How well do first-principles methods describe ThFe2Si2 (I4/mmm)?

Lattice constant a
- calculated, r2SCAN: 4.033 Å
- calculated, PBEsol: 4.001 Å
- expt.: 4.038 Å (diffraction)

Lattice constant c
- calculated, r2SCAN: 9.565 Å
- calculated, PBEsol: 9.514 Å
- expt.: 9.82 Å (diffraction)